PET-OMat-S (machine-learned potential) predicts that La3HfN2 (I4/mmm) has a bulk modulus of 81 GPa.
PET-OMat-S (machine-learned potential) gives Nb<sub>4</sub>Sn<sub>3</sub> (I4/mmm) (remark: without LO-TO splitting) a highest Γ-point phonon frequency of 211 cm-1.
PET-OMat-S (machine-learned potential) predicts that monoclinic indium orthotantalate has an atomic volume of 13 Å³/atom. When InTaO4 (P2/c) is measured, the volume is 11.98 Å³/atom (diffraction).
WC gives chromium disilicide (P4/mmm) (remark: not the ground state) an atomic volume of 13 Å³/atom. Experiment gives CrSi2 (P6422) a volume of 12.02 Å³/atom (diffraction).
HSE06 gives VNbCo6 (P-6m2) an electronic density of states near the Fermi level (within about 0.2 eV) of 0.473 states/eV per atom.
PBEsol gives Ag<sub>3</sub>PSe<sub>4</sub> (Pmn2<sub>1</sub>) (ε<sub>biax</sub> = +1.6% in the (100) plane, all other strains zero) (remark: doubtful: the gap is so narrow that the bands may be inverted) a harmonic mean of the directional hole effective masses of 0.808 mₑ.
BEEF-vdW predicts that Pb2CdSnTe4 (Imma) (Imma order with 46% unlike pairs) (remark: doubtful: it includes the strain energy of another functional's geometry) has an energy relative to the Cmmm ordering of -9.563 meV/atom.
r2SCAN gives CoRu<sub>2</sub>Ni<sub>3</sub>GeSi<sub>5</sub> (P4mm) a ΔE<sub>f</sub> of -0.3 eV/atom.
WC gives Rb<sub>2</sub>GeBr<sub>4</sub> (I4/mmm) a bulk modulus of 19 GPa.
PET-OMat-S (machine-learned potential) gives B20-type manganese monogermanide a ΔE<sub>f</sub> of -0.2 eV/atom.
mBJ predicts that SrCaP<sub>4</sub>O<sub>8</sub> (Cm) has a strong optical absorption onset E<sub>onset</sub> at 10 μm⁻¹ of 5.010 eV, a reflectivity at 589 nm of 7.435 %, an index of refraction at 589 nm of 1.750, a k (589 nm) of 0.000, an index of refraction at 193 nm of 1.906 and a k (193 nm) of 0.270.
r2SCAN predicts that MnPt4Zn3 (Pmmm) has a ΔE<sub>f</sub> of -0.7 eV/atom.
PBEsol gives RuCu<sub>2</sub>Al<sub>3</sub> (P-3m1) an electronic density of states near the Fermi level (within about 0.2 eV) of 0.305 states/eV per atom, a G<sub>VRH</sub> of 67.09 GPa, an isotropic Young's modulus in the Voigt–Reuss–Hill (VRH) scheme of 176.7 GPa, a C11 of 294.3 GPa, a C12 of 113.7 GPa and a C13 of 83.69 GPa.
HSE06 gives Pb<sub>3</sub>Nb<sub>2</sub>ZrO<sub>9</sub> (P-3m1) a ΔE<sub>f</sub> of -2.1 eV/atom.
HSE06 gives Hf<sub>5</sub>Hg<sub>4</sub>Al (P4/mmm) an electronic density of states near the Fermi level (within about 0.2 eV) of 0.685 states/eV per atom.
vdW-DF-C09 predicts that HfTiVTe<sub>6</sub> (P3m1) has an electronic density of states near the Fermi level (within about 0.2 eV) of 0.559 states/eV per atom, a spin polarisation near the Fermi level of 43.45 % and a highest spin moment of any atom of 1.476 Bohr magnetons.